{"formula": "Cs2SnGeCl6", "sg": "P4/mmm", "case": "at 8 GPa", "xc": "PET-OMAD-S (machine-learned potential)", "volume per atom [Å³ per atom]": 25.5}
{"formula": "Mn4ZnO8", "sg": "C2/m, no. 12", "xc": "RPBE", "magnetic moment [μB per atom]": 0.15}
{"formula": "Ni6MgAlC2", "sg": "P4/mmm, no. 123", "case": "pressurized to 5 GPa", "xc": "PET-MAD-S 1.6 (machine-learned potential)", "volume per atom [Å³ per atom]": 10.4}
{"formula": "Cu2PbO2", "sg": "C2/c, no. 15", "case": "-0.75% equibiaxial strain in (010)", "xc": "SCAN", "calculated energy band gap [eV]": 0.75, "experiment": "unstrained Cu2PbO2 (C2/c): band gap = 1.7 eV (powder, optical measurement)"}
{"formula": "MoIrCoNi", "sg": "Pmmm, no. 47", "xc": "SevenNet-l3i5 (machine-learned potential)", "B0 [GPa]": 264}
{"formula": "Mo2Pt2Cu", "sg": "I4mm, no. 107", "xc": "GGA-PBE", "DOS within ~0.2 eV of EF [states/eV per atom]": 0.596}
{"formula": "Ta2Mo4CN5", "sg": "P3m1, no. 156", "case": "+1% equibiaxial strain in (0001)", "xc": "LDA", "DOS within ~0.4 eV of EF [states/eV per atom]": 0.395}
{"formula": "1T-platinum(IV) selenide", "xc": "r²SCAN", "DOS within ~0.2 eV of EF [states/eV per atom]": 0.196, "average band velocity magnitude at EF [10⁵ m/s]": 4.653}
{"formula": "titania (TiO2)", "sg": "I4_1/amd, no. 141", "case": "cell parameters taken from HfO2", "xc": "vdW-DF", "effective mass of electrons [mₑ]": 0.81, "experiment": "unstrained TiO2 (anatase, I41/amd): electron mass = 1 m_e (single crystal)"}
{"formula": "HfWSi4", "sg": "C2/m", "xc": "PET-MAD-S 1.6 (machine-learned potential)", "volume per atom [Å³ per atom]": 14.7}
{"formula": "full-Heusler TiCo2Sn", "case": "pressurized to 1.5 GPa", "xc": "LAK", "remark": "doubtful", "DOS within ~0.2 eV of EF [states/eV per atom]": 0.185}
{"formula": "Li3N", "sg": "P6/mmm", "case": "-0.5% biaxial strain in the (0001) plane", "xc": "GGA-PBEsol", "hole effective mass (harmonic mean over directions) [mₑ]": 1.348, "energy relative to the unstrained structure [meV per atom]": 0.458, "half-trace of the in-plane stress tensor (compression negative) [GPa]": -0.824}
{"formula": "copper indium selenide (CuInSe2)", "sg": "P3m1, no. 156", "xc": "LDA", "lowest zone-center optical phonon frequency (negative if imaginary) [cm^-1]": 28.17}
{"formula": "zinc-blende gallium(III) phosphide", "xc": "r²SCAN", "volume per atom [Å³ per atom]": 20.6, "experiment": "volume = 20.24 Å³/atom (diffraction)"}
{"formula": "YSi2NbO8", "sg": "I-4m2, no. 119", "xc": "GGA-PBEsol", "remark": "doubtful: it includes the strain energy of another functional's geometry", "E_f [eV/atom]": -3.01}
{"formula": "elemental mercury (Hg)", "sg": "P6/mmm, no. 191", "xc": "PBE+D3", "volume per atom [Å³ per atom]": 27.9, "experiment": "Hg (P21/c): volume = 45.13 Å³/atom (diffraction)"}
{"formula": "RbLiF2", "sg": "C2/c, no. 15", "case": "[100] axis strained uniaxially by +1%", "xc": "GGA-PBEsol", "remark": "doubtful", "hole effective mass (harmonic mean over directions) [mₑ]": 6.282}
{"formula": "Mg2CdZnO4", "sg": "P4mm, no. 99", "xc": "GGA-PBE", "E_f [eV/atom]": -1.86}
{"formula": "MgAg2In", "sg": "Fm-3m, no. 225", "xc": "GGA-PBEsol", "volume per atom [Å³ per atom]": 18.3}
{"formula": "α-SnO", "sg": "P4/nmm", "case": "+1.5% biaxial strain in the (001) plane", "xc": "PBE+D3(BJ)", "volume per atom [Å³ per atom]": 17.8, "experiment": "unstrained SnO (P4/nmm): volume = 18.13 Å³/atom (296 K, diffraction)"}
{"formula": "WTaSeTe3", "sg": "P3m1, no. 156", "xc": "LDA", "DOS within ~0.2 eV of EF [states/eV per atom]": 0.531}
{"formula": "Sr2H2ClBr", "sg": "P4mm, no. 99", "case": "strained +2.25% in shear between [110] and [001]", "xc": "GW (G₀W₀@PBE)", "calculated energy band gap [eV]": 5.90}
{"formula": "NbPt2Si3", "sg": "Pmc21", "xc": "PET-OMAD-S (machine-learned potential)", "E_f [eV/atom]": -0.73}
{"formula": "LiAuSn2", "sg": "P-3m1", "case": "-1.5% uniaxial strain along [0001]", "xc": "r²SCAN", "calculated energy band gap [eV]": 0.00}
{"formula": "lithia (Li2O)", "sg": "Pn-3m, no. 224", "xc": "GGA-PBE", "mass density [g/cm^3]": 1.371, "avg. NN distance rNN [Å]": 1.805, "a-axis lattice constant [Å]": 4.168, "⟨d⟩ from the Li site to its 2 NNs [Å]": 1.805, "experiment": "Li2O (Fm-3m): density = 2013 kg/m³ (298 K)"}
{"formula": "NaLiMg2Pd2H6", "sg": "P-3m1, no. 164", "xc": "PBE+SOC", "DOS within ~0.4 eV of EF [states/eV per atom]": 0.120}
{"formula": "Si3GeN4SeO", "sg": "P1, no. 1", "case": "-0.75% equibiaxial strain in (100)", "xc": "CHGNet 0.3.0+D3(BJ) (machine-learned potential)", "volume per atom [Å³ per atom]": 13.0}
{"formula": "beta-PtAl", "xc": "rev-vdW-DF2", "DOS within ~0.2 eV of EF [states/eV per atom]": 0.332, "average band velocity magnitude at EF [10⁵ m/s]": 10.14}
{"formula": "AlYO3", "sg": "P3m1, no. 156", "xc": "MACE-MPA-0 (machine-learned potential)", "remark": "doubtful: it relaxed to a cell whose proportions differ from the given one's by over 8%; without LO-TO splitting", "highest Γ-point phonon frequency [cm^-1]": 746}
{"formula": "SnWO5", "sg": "Pm, no. 6", "case": "strained +3% in shear between [001] and [010]", "xc": "GGA-PBEsol", "min. W–1NN distance [Å]": 1.801, "first-shell W bond distance (max.) [Å]": 2.045}
{"formula": "Sb2Se3", "case": "sheet, +4% uniaxial strain along a shortest lattice vector", "xc": "GGA-PBEsol", "electron affinity χ [eV]": 4.80}
{"formula": "Hg3S2Se", "sg": "C2, no. 5", "xc": "PBE+D3(BJ)", "E_f [eV/atom]": -0.19}